Task: estimate the PBEsol result for CaSnSe2 (space group R-3m).
Answer: atomic volume 26.3 Å³/atom

Q: What does SG4 give for NbNi₂ (space group Fd3̄m)?
A: The atomic volume is 12.5 Å³/atom.

Task: estimate the PET-MAD-S 1.6 (machine-learned potential) result for CoIrGe2 (space group Pmn21) (+1% uniaxial strain along [010]).
Answer: atomic volume 14.5 Å³/atom

Task: estimate the r2SCAN result for Na₂SiSeO₆ (space group R3) (+2.25% biaxial strain in the (11-20) plane).
Answer: atomic volume 10.9 Å³/atom

Q: What does PBEsol give for ZrTi4Mn (space group P-1)?
A: The atomic volume is 16.3 Å³/atom.

Q: What does r2SCAN give for ZnGeN₂ (zinc germanium dinitride) (space group P6₃/mmc)?
A: The atomic volume is 13.4 Å³/atom.
Experimentally, ZnGeN2 (Pna21) has a volume of 11.40 Å³/atom (diffraction).

Task: estimate the r2SCAN result for CaSnTi₂O₆ (space group Amm2).
Answer: atomic volume 12.9 Å³/atom

Task: estimate the PET-OMat-S (machine-learned potential) result for In₄AlAsN₂Sb₂ (space group Cm).
Answer: atomic volume 23.9 Å³/atom

Q: What does PBEsol give for Ba₂NiCu (space group R3m)?
A: The atomic volume is 32.1 Å³/atom.

Q: What does PBEsol give for BaIn₂Ga₂ (space group I4/mmm) (+1.2% biaxial strain in the (110) plane)?
A: The atomic volume is 25.5 Å³/atom.

Q: What does PET-OMat-S (machine-learned potential) give for B3 aluminium arsenide (-0.75% biaxial strain in the (001) plane)?
A: The atomic volume is 23.4 Å³/atom.
When unstrained AlAs (F-43m) is measured, the volume is 22.67 Å³/atom (diffraction).

Task: estimate the HISS result for B1 gallium mononitride.
Answer: atomic volume 9.1 Å³/atom
Measurements on GaN (P63mc) find a volume of 11.52 Å³/atom (diffraction).

Q: What does PET-OMat-S (machine-learned potential) give for CsBeBrCl₂ (space group Cc) (-2.4% uniaxial strain along [100]) (remark: doubtful: it relaxed to a cell whose proportions differ from the given one's by over 8%)?
A: The atomic volume is 34.1 Å³/atom.

Q: What does MACE-MPA-0 (machine-learned potential) give for NbNi₂Ag (space group P4/mmm)?
A: The atomic volume is 14.7 Å³/atom.

Task: estimate the GFN1-xTB (tight binding) result for GaAl5P5Sb (space group P3m1).
Answer: atomic volume 22.2 Å³/atom

Q: What does HSE06 give for L12 TaCo₃?
A: The atomic volume is 11.5 Å³/atom.
In the lab, it shows a volume of 12.36 Å³/atom (diffraction).